First-principles data

According to DFT-PBE, Co1 Ir1 Si2 (P21) (uniaxially strained by +2% along [100]) has a volume per atom of 12.4 Å³/atom.

At the vdW-DF-C09 level, Si1 Sn1 (Pmma) shows a volume per atom of 27.3 Å³/atom.

At the SevenNet-l3i5 (machine-learned potential) level, Ca1 Cu2 S4 Sr1 (P4/mmm) shows a volume per atom of 20.5 Å³/atom.

According to DFT-r2SCAN, Au3 Na1 S2 (C2/m) has a volume per atom of 23.3 Å³/atom.

According to SevenNet-l3i5 (machine-learned potential), IGZO (R3m) (uniaxially strained by -0.5% along [11-20]) has a volume per atom of 12.1 Å³/atom.

According to DFT (LDA), Al1 B1 N2 (P-6m2) has a volume per atom of 10.7 Å³/atom.

At the WC level, Co1 F6 K2 Pd1 (P4/mmm) shows a volume per atom of 14.3 Å³/atom.

According to DFT-PBEsol, B2 AlRu (Pm-3m) (-2% uniaxial strain along [111]) has a volume per atom of 13.0 Å³/atom. Experimentally, unstrained AlRu (Pm-3m) has a volume of 13.39 Å³/atom (diffraction).

According to DFT-PBE, As3 Co1 Tm1 Zn2 (Pnma) has a volume per atom of 18.4 Å³/atom.

At the DFT-r2SCAN level, iridium shows a volume per atom of 14.3 Å³/atom. In experiments on Ir (Fm-3m), the volume is 14.15 Å³/atom (diffraction).

According to PET-OMat-S (machine-learned potential), Ga1 In2 P3 (P3m1) (uniaxially strained by -0.75% along [0001]) has a volume per atom of 24.5 Å³/atom.

According to GFN1-xTB (tight binding), CoNiSi4 (C2/m) has a volume per atom of 14.2 Å³/atom.